According to DFT-r2SCAN, Sr5B4TeO14 (P4/mnc) has a mean atomic volume of 13 Å3/atom. In the lab, it shows a volume of 12.52 Å³/atom (293 K, diffraction).

At the DFT-r2SCAN level, Y2AuP (Cmcm) shows a mean atomic volume of 24 Å3/atom.

According to DFT-r2SCAN, MnP-type molybdenum monoarsenide (No. 62) has a first-stage gravimetric S uptake capacity of 12.5 %.

According to DFT-HSE06, gallium(III) sulfide (Ga$_2$S$_3$) (No. 167) has a calculated electronic band gap of 1.6 eV. In experiments on Ga2S3 (Cc), the band gap is 3.2 eV.

At the DFT-r2SCAN level, sodium aluminate (NaAlO$_2$) (No. 227) shows an elastic shear modulus of 25 GPa and an E of 70 GPa.

At the DFT-r2SCAN level, the (100) surface of sodium hydride (NaH) (No. 225) shows an ionization energy of 4.4 eV.

At the DFT-r2SCAN level, the (111) surface of In$_2$GeSe (No. 115) shows a surface energy σ of 0.6 J/m2.

At the LDA against the same mixture relaxed again level, dicobalt germanide (Co$_2$Ge) (No. 62) (compare: mixture) shows an energy above the competing phase assemblage in the local-density approximation of -36 meV/atom.

According to DFT-r2SCAN, Ba$_2$HgTeO$_6$ (No. 12) has an E$_{form}$ of -1.9 eV atom⁻¹.

At the DFT-r2SCAN level, the (10-2) surface of Ni2Nb8O15 (C2/c) shows a work function Φ of 3.8 eV.

At the DFT-r2SCAN level, MnFe$_2$Al$_3$ (No. 123) (no spin) shows an E$_{form}$ of 0.0 eV atom⁻¹.

According to DFT-r2SCAN, Hg$_4$SiS$_6$ (No. 9) has a compression modulus of 40 GPa.